| Crystal | Space group | System | Method | Remark | Result | experiment |
|---|---|---|---|---|---|---|
| orthorhombic BaGe2F6 | Immm | - | r²SCAN | without LO-TO splitting | highest-frequency Γ mode without LO–TO splitting 433 1/cm | - |
| monoclinic Y3AgO6 | P2/m | - | GGA-PBEsol | - | cell volume per atom 13.1 A^3/atom | - |
| InAl3Sb4 | I-42m | -2% biaxial strain in the (100) plane | GGA-PBEsol | - | calculated smallest valence-to-conduction band gap at the same k-point 1.034 eV | - |
| CdHg6Se7 | R3m | - | GGA-PBEsol | - | c44 12.49 GPa; νH 0.372; longitudinal sound speed in the polycrystalline material 3.033 km/s; polycrystalline transverse sound velocity 1.370 km/s; elastic Debye temperature θD 150.1 K | - |
| Hg4SeS2Te | Pm | - | HSE | - | formation enthalpy -0.24 eV atom⁻¹ | - |
| rhombohedral Sc2S2Se | R-3m | - | r²SCAN+D3(BJ) | - | calculated electronic band gap 2.10 eV | - |
| ZrPt6Si4 | P-6m2 | on the lattice of ZrNi6Si4 | r²SCAN | - | average nearest-neighbor distance 2.267 Å; average distance from the Pt site to the atoms in its nearest-neighbour shell 2.461 Å | - |
| orthorhombic HfPd5 | Cmmm | - | r²SCAN | - | DOS within ~0.2 eV of EF 0.353 states/eV per atom | - |
| rhombohedral PdIn | R-3m | - | HSEsol | - | calculated electronic band gap 0.00 eV | PdIn (B2, Pm-3m): band gap = 0 eV (a metal, no gap) |
| tetragonal PbTa2O6 | P4/mmm | under uniaxial strain of +0.75% in the [001] direction | r²SCAN | without LO-TO splitting | highest-frequency Γ mode without LO–TO splitting 866 1/cm | - |
| RuCuBi2O6 | R3 | at 6 GPa | GGA-PBEsol | not the ground state | calculated electronic band gap 0.00 eV | - |
| monoclinic SbSeCl | P21/m | - | DD-r²SCANH | - | calculated smallest valence-to-conduction band gap at the same k-point 1.852 eV | - |
| triclinic ordered WS1.5Te0.5 | P1 | - | MN12-L | - | calculated electronic band gap 0.95 eV | - |
| trigonal Ti6N | P-31m | +1.5% (0001) biaxial strain, out-of-plane dimension fixed | HSE | without LO-TO splitting | highest-frequency Γ mode without LO–TO splitting 541 1/cm | - |
| hexagonal TiPdGe | P-62m | (0001) plane strained biaxially by +1.2% | r²SCAN | - | a 6.672 Å; cell length c 3.657 Å; density ρ 8.018 g/cm3; average nearest-neighbor distance 2.576 Å; d_min(Ge–first shell) 2.496 Å; longest Ge–neighbour distance in the first coordination sphere 2.732 Å | unstrained TiPdGe (P-62m): a = 6.603, c = 3.7 Å (293 K, diffraction) |
| orthorhombic Ti3Ir2PdGaAl2 | Amm2 | - | r²SCAN | - | density ρ 9.196 g/cm3; average nearest-neighbor distance 2.596 Å; a 3.025 Å; unit-cell edge length b 12.47 Å; cell length c 7.259 Å; average distance from the Pd site to its 11 nearest neighbors 2.703 Å | - |